DFT results

According to PBE+D3(BJ), orthorhombic LaSbN2I2 (space group Pmm2, no. 25) (at 1 GPa) (remark: doubtful) has a DOS near EF (about ±0.2 eV) of 0.266 states/eV per atom.
According to PBEsol, hexagonal TaPbS2 (space group P63/mmc, no. 194) (remark: without LO-TO splitting) has a top zone-centre optical mode of 397 cm^-1.
At the r2SCAN level, CoTi (space group Pm-3m) (on the lattice of CoAl) shows a DOS near EF (about ±0.2 eV) of 0.598 states/eV per atom, a Fermi velocity averaged over the Fermi surface of 4.711 10⁵ m/s and a spin polarisation of the electronic states near the Fermi level of 67.76 %.
According to r2SCAN, AlF3 (space group Pm-3m) (-1% biaxial strain in the (001) plane) has a CBM effective mass of 0.57 m_e.
At the r2SCAN level, Nd2CuO4 (space group Fmmm) shows a magnetization M of 0.00 μB/atom.
According to LDA, rhombohedral SbAlPAs (space group R3m, no. 160) has a formation energy from the elements of -0.04 eV per atom.
At the r2SCAN level, orthorhombic SmLaRh2Pt2 (space group Imm2, no. 44) (biaxially strained by -1.5% in the (001) plane) (remark: doubtful: the cells may be in different spin or electronic states, so their differences needn't come from the stated change) shows a magnetization M of 0.96 μB/atom.
At the vdW-DF-C09 level, rhombohedral ordered GaAs0.8Sb0.2 (space group R3m, no. 160) (biaxially strained by -3% in the (10-10) plane) shows an E_strained − E_unstrained of 17.97 meV atom⁻¹ and an average of the two in-plane principal stresses (tension taken as positive) of -4.077 GPa.
At the PBE+D3(BJ) level, trigonal Hf3SnS8 (space group P-3m1, no. 164) ((0001) plane strained biaxially by +3%, remaining dimensions unchanged) (remark: doubtful) shows an E_strained − E_unstrained of 19.16 meV atom⁻¹.
At the GW (G₀W₀@PBE) level, trigonal TiO2 (space group P3221, no. 154) shows a calculated electronic band gap of 5.61 eV. Measurements on TiO2 (phase not stated) find a band gap of 3.03 eV (300 K).
According to PBEsol, cubic PbTiO3 (space group Pm-3m) has an average volume per atom of 12.1 A^3/atom. As measured, PbTiO3 (P4mm) has a volume of 12.67 Å³/atom (158 K, diffraction).
At the PBE level, orthorhombic Hf2TiNbSi4 (space group Pmmm, no. 47) shows a DOS near EF (about ±0.2 eV) of 0.572 states/eV per atom.
According to SCAN, a two-dimensional structure of WTe2 has an average in-plane Young's modulus of the sheet of 94.96 N/m.
According to PBEsol, tetragonal ordered Ba0.5Sr0.5TiO3 (space group P4/mmm, no. 123) (uniaxial strain ∥ [110]: -0.8%) has a calculated electronic band gap of 1.79 eV. In the lab, Ba0.5Sr0.5TiO3 (alloy, Pm-3m) shows an optical gap of 3.96 eV (film).
According to PBE, tetragonal TiWN2 (space group P4/mmm, no. 123) (remark: doubtful) has a Fermi velocity averaged over the Fermi surface of 6.431 10⁵ m/s.
At the PET-MAD-S 1.6 (machine-learned potential) level, monoclinic Ti2HfCN2 (space group C2/m, no. 12) shows a formation energy from the elements of -1.71 eV per atom.
At the HSE06 level, a sheet of BiIn3Se2Te4 shows a calculated min. direct gap of 1.263 eV.
At the r2SCAN level, SnSi3 (space group C2) shows an average volume per atom of 21.3 A^3/atom.
At the PET-OMat-S (machine-learned potential) level, tetragonal ordered Hf0.75Zr0.25O2 (space group P-4m2, no. 115) (biaxially strained by +0.75% in the (100) plane) shows an E_strained − E_unstrained of 1.020 meV atom⁻¹ and an average of the two in-plane principal stresses (tension taken as positive) of 1.891 GPa.
At the HSE06@PBE level, cubic SnBr4 (space group P-43m, no. 215) shows a calculated electronic band gap of 3.07 eV.
At the MACE-MPA-0 (machine-learned potential) level, PtNi3GeSi3 (space group Pm) shows an average volume per atom of 13.3 A^3/atom.
According to PBEsol, monoclinic CoNi2Cu (space group P2/m, no. 10) (uniaxial strain ∥ [010]: -1.6%) has a calculated electronic band gap of 0.00 eV.
According to MACE-MPA-0+D3(BJ) (machine-learned potential), monoclinic Y2GeSiO7 (space group Cm, no. 8) (uniaxial strain ∥ [001]: -1%) has an average volume per atom of 13.7 A^3/atom.
According to LDA, monoclinic ScAlO3 (space group C2/m, no. 12) (biaxially strained by -2.25% in the (001) plane) has a calculated electronic band gap of 3.87 eV.